| Crystal | Space group | Method | Volume per atom [Å³ per atom] | experimental value |
|---|---|---|---|---|
| OsLi<sub>6</sub>N<sub>4</sub> | No. 137 | r²SCAN | 9.8 | - |
| Bi3SeS2 | P-3m1 | r2SCAN+D4 | 28.7 | - |
| Cu6Hg3As4S12 | R3 | HSE | 20.8 | volume = 20.43 Å³/atom (diffraction) |
| Ga<sub>2</sub>Ti<sub>6</sub>C | No. 164 | r²SCAN | 15.1 | - |